First-principles data

MoRuN2 in P3m1, #156, at 15 GPa by PBEsol => cell volume per atom 9 Å³ per atom
Ti5Ge3 in P63/mcm, +3% uniaxial strain along [0001] by SevenNet-0 (machine-learned potential) => cell volume per atom 17 Å³ per atom [experiment: unstrained Ti5Ge3 (P63/mcm): volume 16.06 Å³/atom (diffraction)]